crystal & space group & case & expt. & method & remark & ΔH_f [eV atom⁻¹] \\
\hline
trigonal Ta3Zr3C4 & No. 156 & - & - & PET-OMat-S (machine-learned potential) & - & -0.57 \\
tetragonal PdCo2Cu & No. 99 & - & - & r²SCAN & doubtful: it includes the strain energy of another functional's geometry & 0.04 \\
cubic HgCl & No. 225 & - & Hg2Cl2 (calomel, I4/mmm): formation enthalpy -265.37 kJ/mol (298 K) & rev-vdW-DF2 & - & -0.32 \\
tetragonal ZrHfO4 & No. 119 & - & - & MACE-MPA-0 (machine-learned potential) & - & -3.62 \\
trigonal Bi3Te2Se & No. 156 & - & - & r2SCAN+rVV10 & doubtful: it includes the strain energy of another functional's geometry & -0.26 \\
trigonal BiCuAsCl & No. 156 & - & - & PET-MAD-S 1.6+D3(BJ) (machine-learned potential) & - & -0.29 \\
Zr3Mn3Bi2 & R32 & - & - & PBE & - & 0.09 \\
ideal β-cristobalite GeO2 & - & - & GeO2 (P3121): formation enthalpy -550 kJ/mol (298 K, thermochemical tables) & WC & - & -1.33 \\
ZrVSiGe & Pmm2 & - & - & PET-MAD-S 1.6 (machine-learned potential) & - & -0.38 \\
tetragonal AlGa4P5 & No. 82 & - & - & PBEsol & doubtful: it includes the strain energy of another functional's geometry & -0.42 \\
trigonal NbTaSSe3 & No. 156 & - & - & r²SCAN & doubtful: it includes the strain energy of another functional's geometry & -1.00 \\
triclinic Ti5HfN6 & No. 2 & - & - & PBE & doubtful: it relaxed to a cell whose proportions differ from the given one's by over 8% & -1.69 \\
trigonal Ge2V2Te5 & No. 164 & ordered P-3m1 structure with 0% unlike-atom pairs & - & rVV10 & - & -0.05 \\
Hf3Ti3C4 & P3m1 & - & - & r²SCAN & - & -0.86 \\
Al2SbP & R-3m & - & - & TPSS & doubtful: it includes the strain energy of another functional's geometry & -0.15 \\
TaMoSSe3 & P3m1 & - & - & rev-vdW-DF2 & - & -0.80 \\
tetragonal ZnLiAgS2 & No. 119 & - & - & SevenNet-0 (machine-learned potential) & - & -0.50 \\
NbMoN2 & Imm2 & - & - & r2SCAN+rVV10 & doubtful: it includes the strain energy of another functional's geometry & -1.01 \\
KYZr2O6 & Amm2 & - & - & SevenNet-0 (machine-learned potential) & - & -3.10 \\
Fe2CoCu & Pmmm & - & - & PBEsol & - & 0.10 \\
cubic MoWO6 & No. 225 & - & - & AM05 & doubtful: it includes the strain energy of another functional's geometry & -2.00 \\
trigonal SnZr2TaSe3S5 & No. 156 & - & - & r²SCAN & doubtful: it includes the strain energy of another functional's geometry & -1.04 \\
HfFeCoNi & P4mm & - & - & MACE-MPA-0 (machine-learned potential) & - & -0.17 \\
1T-TiSSe & P3m1 & - & - & optB88-vdW & - & -1.39 \\